| compound | symmetry | system | functional | remark | result | experimental value |
|---|---|---|---|---|---|---|
| orthorhombic In₂N₅Sc₂Y | Imm2 | - | SevenNet-0 (machine-learned potential) | - | mean atomic volume 12.8 Å³/atom | - |
| cubic HfNiSi | F-43m | - | DFT (PBE) | - | orientationally averaged effective hole mass (harmonic average) 0.676 m0 | - |
| cubic PbZrO3 | Pm-3m | - | TASK | - | electron band mass 0.32 m0 | - |
| KNbO3 | C2/m | - | DFT (PBEsol) | - | mean atomic volume 15.6 Å³/atom | KNbO3 (P4mm): volume = 12.98 Å³/atom (diffraction) |
| NaTaSO2 | P4/mmm | +2% biaxial strain in the (110) plane | DFT-LDA | - | mean atomic volume 15.3 Å³/atom | - |
| Zr3Si3N8 | R3 | +1.2% biaxial strain in the (0001) plane | mBJ | - | calculated E_gap 3.20 eV | - |
| trigonal CdHgSSe | P3m1 | - | Stillinger-Weber (force field) | - | elastic constant C44 25.11 GPa; Poisson's ratio (Hill) 0.295; longitudinal wave velocity of the polycrystalline aggregate 3.797 km/s; vt (polycrystal) 2.047 km/s; ΘD (elastic) 228.5 K | - |
| trigonal Au₂MgSnY₂ | P3m1 | - | DFT (PBEsol) | - | electronic density of states near the Fermi level (within about 0.2 eV) 0.776 states/eV per atom | - |
| rhombohedral AsLi₂O₆Ta | R-3 | - | DFT-LDA | - | orientationally averaged effective hole mass (harmonic average) 2.496 m0 | - |
| trigonal AlIn₂P₃ | P3m1 | - | r2SCAN meta-GGA | - | mean atomic volume 23.9 Å³/atom | - |
| GaScN2 | Cm | on the lattice of GaAlN2 | DFT (PBE) | - | average nearest-neighbor distance 1.904 Å; average of the 4 shortest interatomic distances from the Sc site 1.987 Å | - |
| orthorhombic AlN₃ScY | Imm2 | - | PET-OMAD-S (machine-learned potential) | - | softest optical mode frequency at q = 0 (negative if unstable) -212.7 cm-1 | - |
| tetragonal CrF₃K | - | - | DFT (PBEsol) | - | maximum atom-resolved spin moment 3.177 μB | CrF3K (C2/m): ordered moment = 3.34 μB (for Cr, at 10 K, by neutron diffraction, on a polycrystal) |
| trigonal MoSe₂Te₂W | P3m1 | - | PBE+D3(BJ) | doubtful | relative permittivity εr (electronic contribution, averaged over directions) 15.84; zero-frequency electronic refractive index (directional average) 3.980 | - |
| tetragonal Cs₂I₃Rb | I4/mmm | +1.5% uniaxial strain parallel to [001] | DFT (PBEsol) | - | calculated min. direct gap 3.800 eV | - |
| orthorhombic BaCaO₆Ti₂ | Amm2 | - | TPSS | - | mean atomic volume 12.3 Å³/atom | - |